At the DFT (r2SCAN) level, Sc<sub>3</sub>C<sub>2</sub>F (P-3m1) (P3m1 configuration, 33% heteroatomic pairs) shows a volume of 13.2 Å³/atom.
According to PW91, Mn<sub>6</sub>IrNiN<sub>2</sub> (Fm-3m) (remark: doubtful: it includes the strain energy of another functional's geometry) has a formation energy of -0.28 eV/atom.
According to vdW-DF-cx, CoFe (Cmmm) (at 6 GPa) has a density of states within about 0.2 eV of the Fermi level of 0.944 states/eV per atom, a mean Fermi velocity of 3.491 10⁵ m/s, a spin polarisation near the Fermi level of -59.38 % and a largest spin moment on one atom of 2.500 μB. When CoFe (Pm-3m) at ambient pressure is measured, the ordered moment is 2.9 μB (for Fe).
According to DFT-PBE, germanium (Ia-3) (pressurized to 8 GPa) has a density of states within about 0.2 eV of the Fermi level of 0.201 states/eV per atom and an enthalpy relative to the diamond structure of 42.46 meV/atom.
At the HSE06@PBE level, MoSSe (P-6m2) shows a calculated smallest direct gap of 1.425 eV.
At the DFT-PBEsol level, B2 MnRh shows an elastic constant C12 of 163.0 GPa, an elastic constant C44 of 122.4 GPa and a largest spin moment on one atom of 3.361 μB. When MnRh (tetragonal CuAu (L1_0) type, P4/mmm) is measured, the ordered moment is 2.3 μB (for Mn, 77 K, neutron diffraction).
At the DFT-PBEsol level, TaNiIn<sub>2</sub> (I4/mmm) shows a density of states within about 0.2 eV of the Fermi level of 1.365 states/eV per atom and a mean Fermi velocity of 2.017 10⁵ m/s.
According to PBEsol+D3, zinc-blende muriate of potash has a volume of 40.6 Å³/atom. Experimentally, KCl (Fm-3m) has a volume of 30.94 Å³/atom (diffraction).
At the DFT-PBE level, Zn<sub>3</sub>SeTe<sub>2</sub> (P3m1) shows a volume of 27.5 Å³/atom.
According to MACE-MPA-0+D3(BJ) (machine-learned potential), Al4P2AsSb (P-42m) has a shear modulus (Hill average) of 37.41 GPa, a Young's modulus (Hill average) of 98.23 GPa, an elastic constant C11 of 116.8 GPa, an elastic constant C12 of 71.83 GPa, an elastic constant C13 of 71.91 GPa and an elastic constant C33 of 123.1 GPa.
According to DFT-PBE, SrNi<sub>2</sub>Ge<sub>2</sub> (I4/mmm) (uniaxially strained by +1% along [001]) has a density of states within about 0.2 eV of the Fermi level of 0.638 states/eV per atom, an energy relative to the unstrained cell of 0.358 meV/atom and a uniaxial stress, positive in tension of 0.611 GPa.
According to PET-OMat-S (machine-learned potential), SnGe<sub>2</sub>SeTe<sub>2</sub> (P3m1) (+5.4% shear, axes [0001] and [1-100]) has an energy relative to the unstrained cell of 5.233 meV/atom and a shear stress of 1.066 GPa.
At the MACE-MPA-0 (machine-learned potential) level, bismuth orthoarsenate (Cmmm) (remark: without LO-TO splitting) shows a highest zone-center phonon of 690 cm-1.
According to DFT-PBEsol, Ba<sub>2</sub>HfZrP<sub>4</sub> (P4mm) ((001)-plane biaxial strain: +2%, cell clamped out of plane) has a mean distance to the nearest neighbour of 2.638 Å, a shortest distance from Zr to its first shell of neighbours of 2.407 Å and a longest distance from Zr to its first shell of neighbours of 2.601 Å.
At the DFT-PBEsol level, cobaltic fluoride (R-3c) shows a density of states within about 0.2 eV of the Fermi level of 1.108 states/eV per atom, a spin polarisation near the Fermi level of -63.98 % and a largest spin moment on one atom of 2.258 μB. Experimentally, it has an ordered moment of 4.4 μB (for Co, 4.2 K).
At the PBEsol+U level, distrontium copper trioxide (Immm) shows a density of states within about 0.2 eV of the Fermi level of 0.120 states/eV per atom.
According to DFT-PBE, Hf<sub>2</sub>Au<sub>3</sub>Ga<sub>3</sub> (Amm2) (uniaxially strained by -2.4% along [001]) has a calculated band gap of 0.00 eV.
At the PBEsol+D3(BJ) level, cubic lanthanum aluminium oxide (ε<sub>biax</sub> = +1.6% in the (001) plane) shows an electron effective mass of 0.50 m_e.
At the DFT-PBEsol level, GaAl<sub>5</sub>N<sub>3</sub>P<sub>3</sub> (P3m1) shows a formation energy of -0.68 eV/atom.
According to DFT (LDA), InGaSSe (P-6m2) (remark: without LO-TO splitting) has a highest zone-center phonon of 325 cm-1.
According to vdW-DF2, NiSi2 (Fm-3m) has a formation energy of -0.04 eV/atom. As measured, it has a formation enthalpy of -86.5 kJ/mol, or -0.299 eV/atom (298 K).
At the DFT-PBE level, ZrTaNb<sub>4</sub>N<sub>6</sub> (P3m1) (ε<sub>biax</sub> = +0.75% in the (0001) plane) shows a density of states within about 0.4 eV of the Fermi level of 0.255 states/eV per atom.
At the DFT (LDA) level, ScVZn<sub>2</sub> (P4/mmm) (ferromagnetic order) shows a spin polarisation near the Fermi level of 4.59 %.
At the revPBE level, Hf<sub>2</sub>TiC<sub>3</sub> (P-3m1) (remark: doubtful: it includes the strain energy of another functional's geometry) shows a formation energy of -0.93 eV/atom.
According to DFT-PBEsol, Pb3Zr2O7 (I4/mmm) has a formation energy of -2.26 eV/atom.
At the GW (G₀W₀@PBEsol) level, Al<sub>5</sub>InN<sub>6</sub> (P-3m1) shows a calculated band gap of 4.45 eV.
According to EAM (force field), Fe<sub>3</sub>PtNi<sub>8</sub> (Pmmm) ((001)-plane biaxial strain: +3%, cell clamped out of plane) has an energy relative to the unstrained cell of 20.55 meV/atom and a mean in-plane stress, positive in tension of 8.881 GPa.
At the DFT-PBE level, Zr<sub>4</sub>Mo<sub>5</sub>Mn<sub>3</sub> (P6<sub>3</sub>/mmc) shows a volume of 17.0 Å³/atom.
At the DFT-PBEsol level, Ta<sub>2</sub>Nb<sub>2</sub>CrN<sub>5</sub> (C2/m) shows a magnetic moment of 0.25 μB/atom.
According to PET-OMat-S (machine-learned potential), ZnZrBr<sub>6</sub> (R-3) (remark: without LO-TO splitting) has a highest zone-center phonon of 199 cm-1.
According to SevenNet-l3i5 (machine-learned potential), lanthanum orthotantalate (P-4m2) has a volume of 12.8 Å³/atom. Experimentally, LaTaO4 (Cmc21) has a volume of 13.72 Å³/atom (diffraction).
According to DFT-PBE, Pb3S2Se (I4/mmm) (+2.4% biaxial strain in the (001) plane) has a strain normal to the (001) plane of -0.580 %.